Computed values

Crystal & Space group & System & Theory & Remark & Result & measured \\
\hline
TiNiCo$_2$Al$_{10}$ & I4/mmm & - & r2SCAN & - & energy of formation -0.34 eV per atom & - \\
Rh$_8$Ni (110) surface & I4/mmm & 22.5 Å thick layer & PBEsol & - & surface energy 2.79 J/m² & - \\
CdGa4O7 & C2/c & Hg substituting for Ga (site 2 of 2), 1 in 8 & GW (G0W0@r2SCAN) & - & calculated gap between filled and empty levels 1.655 eV & - \\
chalcopyrite CuGaS$_2$ & I$\bar{4}$2d & Pt at the Ga position ($\mathrm{Pt_{Ga}}$), 1 in every 8 substituted & PBEsol & doubtful: the moment doesn't fit the electron count, so bands are partly filled on this k-mesh & net spin moment of the cell 1.22 μB; largest spin moment on one atom 0.317 μB & - \\
AgSnF$_6$ & P$\bar{1}$ & neutral missing Ag atom ($\mathrm{v_{Ag}}$), 32-site supercell & LDA & - & density of states within about 0.4 eV of the Fermi level 0.468 states/eV per atom & - \\
Ag2AlF5 & Immm & (100) surface, 9.2 Å film & HSE06 & - & calculated band gap 3.64 eV & - \\
MgHf$_2$Pd$_9$ & P4/mmm & neutral missing Pd atom ($\mathrm{v_{Pd}}$) (site 2 of 4), 24-atom simulation cell, with respect to the elemental phases & r2SCAN+SOC & doubtful: it includes the strain energy of another functional's geometry & defect formation energy 2.07 eV & - \\
LaTlSSe & R3m & - & r2SCAN & - & mean electron mass 1.02 electron masses & - \\
AlGaO$_3$ & P6$_1$ & - & HSE06 & - & calculated band gap 5.32 eV & AlGaO3 (alloy, R-3c): band gap = 6.45 eV (film, XPS energy-loss onset) \\
CsO8P2Ta & No. 12 & substitutional N on the O site (site 2 of 3), 1 in every 24 substituted & r2SCAN+rVV10 & doubtful: it includes the strain energy of another functional's geometry & substitution energy 5.47 eV & - \\
FeTlO3 & R-3 & - & r2SCAN & not the ground state & density 7.030 g/cm³; mean distance to the nearest neighbour 1.953 Å; lattice constant a 4.915 Å; mean distance from Fe to its 6 nearest neighbours 1.848 Å & - \\
LaNbPO & P4/nmm & - & HSE06 & - & calculated band gap 0.00 eV & - \\
Mg5NbO6 & C2/m & - & OFR2 & doubtful: it includes the strain energy of another functional's geometry & energy of formation -2.35 eV per atom & - \\
La$_2$AgSi (010) surface & P2$_1$/m & 6.6 Å thick layer & PBEsol & - & surface energy 1.01 J/m² & - \\
Pt$_6$Pd$_2$Cu & P$\bar{6}$m2 & Ir at the Pt position ($\mathrm{Ir_{Pt}}$) (next to 3 Pd and 9 Pt), 4.17% Ir doping & optB88-vdW & doubtful & density of states within about 0.4 eV of the Fermi level 1.350 states/eV per atom & - \\
HfTa$_4$Nb$_5$ & P4/mmm & - & PET-OMat-S (machine-learned potential) & - & elastic constant C44 12.83 GPa; Poisson's ratio (Hill average) 0.441; longitudinal speed of sound in a polycrystal 3.880 km/s; transverse speed of sound in a polycrystal 1.258 km/s; elastic Debye temperature 160.8 K & - \\